Computed values

At the PBEsol level, Ir7Cr (#225) shows a lattice parameter a of 7.613 Å.
At the r2SCAN level, IrFe5 (#65) shows a near-Fermi-level density of states (DOS, window half-width ≈ 0.2 eV) of 0.518 states/eV per atom, a spin polarisation of the electronic states near the Fermi level of -41.48 % and a largest local magnetic moment (spin contribution) of 2.913 μ_B.
At the r2SCAN+SOC level, the (11-20) face of ordered Sc2CS0.5Se0.5 (#187) (8.6 Å film) shows an electron affinity of 3.82 eV.
According to PBEsol, the (11-20) face of BiSnNi (#166) (4.2 Å film) has a surface energy of 0.69 J/m2.
According to PBEsol, the (010) face of Pt3PdGe2 (#26) (15.2 Å film) has a surface energy of 1.34 J/m2.
At the TM level, Cl substituting for F in a sheet of ZrP2O6F2 (1 in 6) (remark: doubtful) shows an electron affinity of 3.36 eV.
According to PBEsol, a (100)-oriented slab of GaInYN3 (about 11 Å thick (on the ordered crystal's own axes), with P for the outermost N) has an electron affinity of 5.50 eV.
According to PBEsol, the (100) surface of VGa3 (I4/mmm) (7.4 Å film) has a work function Φ of 4.56 eV.
According to MS0, IrCoAg2Te4 (#10) (remark: doubtful: it includes the strain energy of another functional's geometry) has a ΔE_mix vs. R-3m AgIrTe2 and R-3m AgCoTe2 of 5.901 meV atom⁻¹.
According to r2SCAN, the (0001) surface of Mg3Ag2Ga4Al2 (P-3m1) (12.2 Å film) has a near-Fermi-level density of states (DOS, window half-width ≈ 0.2 eV) of 0.284 states/eV per atom.
According to LDA, the (001) surface of SrMgAu (Pnma) (8.9 Å film) has a near-Fermi-level density of states (DOS, window half-width ≈ 0.2 eV) of 0.601 states/eV per atom.
At the HSE06 level, the (010) face of ordered Cd0.2Hg0.8Se0.2Te0.8 (#44) (9.1 Å film) (remark: doubtful: it includes the strain energy of another functional's geometry) shows a surface energy of 0.14 J/m2.
At the r2SCAN level, O substituting for H in Cs2LiMnH6 (P-3m1) (5.56% O) shows a lattice parameter a of 6.239 Å, a c-axis length of 4.921 Å, an avg. dopant–NN distance of 1.793 Å and a ΔV_atom/V_atom of 0.947 %.
According to HSE06, the (100) surface of PbHg4Se5 (Imm2) (8.8 Å film) has an ionization potential (IP) of 5.50 eV.
At the DSH level, In substituting for V in LaVO4 (P21/c) (1 in 4) shows a theoretical largest energy gap near the Fermi level of 4.645 eV, a theoretical gap between the highest occupied and lowest unoccupied levels of 4.645 eV, a M_tot per cell of 2 μ_B and a largest local magnetic moment (spin contribution) of 0.951 μ_B. Measurements on undoped LaVO4 (monoclinic monazite, P21/c) find a band gap of 3.5 eV (powder).
At the HSE06 level, the (11-20) surface of Ir (R-3m) (10.8 Å film) shows a work function Φ of 4.88 eV. Experiment gives Ir (Fm-3m) a work function of 5.3 eV (clean surface in vacuum).